Simulation summary

Q: What does r²SCAN give for Sr2HfTiO6 (space group P4/mmm) (at 3 GPa)?
A: The length of lattice vector a is 4.006 Å, the c-axis length is 7.949 Å, the calculated density is 6.478 g/cm^3, the average nearest-neighbor distance is 2.127 Å, the smallest first-neighbour distance of hafnium is 2.003 Å and the maximum distance from Hf to its first-shell neighbors is 2.062 Å.

Q: What does GFN1-xTB (tight binding) give for PbSi7C4 (space group P3m1)?
A: The density of electronic states g(E) within roughly 0.4 eV on either side of the Fermi level is 0.193 states/eV per atom.

Q: What does MACE-MPA-0 (machine-learned potential) give for Al6P5As (space group P3m1)?
A: The bulk modulus B is 94 GPa.

Task: estimate the PBE+D3(BJ) result for 1T-HfSe2 (-0.5% biaxial strain in the (0001) plane).
Answer: calculated energy band gap 0.22 eV
When unstrained HfSe2 (1T octahedral layered, P-3m1) is measured, the band gap is 1.13 eV.

Task: estimate the PBE0@PBE result for a sheet of Bi2STe2 (remark: doubtful).
Answer: IP 6.79 eV

Q: What does PBE+U give for RbSrVO3 (space group Cmce)?
A: The magnetic moment per atom is 0.00 μB/atom.

Q: What does GGA-PBE give for BaCaTi2O6 (space group P4/mmm) (at 12 GPa) (remark: doubtful)?
A: The harmonic average of the effective mass of holes over crystal directions is 1.178 m_0.

Q: What does GLLB-SC give for Cd4S3Se (space group P-43m) (+2% uniaxial strain along [110], other dimensions held)?
A: The harmonic average of the effective mass of holes over crystal directions is 0.348 m_0.

Q: What does r²SCAN give for a sheet of MoS2?
A: The IP is 6.11 eV.

Task: estimate the r²SCAN result for Ba2ZrTiO6 (space group Fm-3m) (-1.5% uniaxial strain along [111]) (remark: doubtful: the result may have an error that comes from the set-up or the analysis).
Answer: me* 0.65 m_0

Task: estimate the SCAN result for cubic BaPbO3.
Answer: mean atomic volume 16.1 Å^3/atom
As measured, BaPbO3 (C2/m) has a volume of 15.47 Å³/atom (diffraction).

Task: estimate the HSE result for Sr3GaNbO7 (space group I4mm).
Answer: calculated minimum direct band gap 2.231 eV

Task: estimate the r²SCAN result for TiTaSiGe (space group Pmn21) (remark: doubtful: it includes the strain energy of another functional's geometry).
Answer: ΔEf -0.32 eV atom⁻¹

Task: estimate the LDA result for SiGe (space group P-6m2).
Answer: mean atomic volume 20.7 Å^3/atom

Task: estimate the vdW-DF-C09 result for CsCl-type RuSi (space group Pm-3m) (+3% biaxial strain in the (110) plane) (remark: without LO-TO splitting).
Answer: highest Γ-point phonon frequency 287 cm^-1

Task: estimate the PBE+D3(BJ) result for ZrSnS3Se (space group P3m1) (-3.6% biaxial strain in the (0001) plane, other dimensions held).
Answer: total energy per atom referenced to zero strain 31.43 meV atom⁻¹ and direction-averaged in-plane stress σip (positive for tension) -6.216 GPa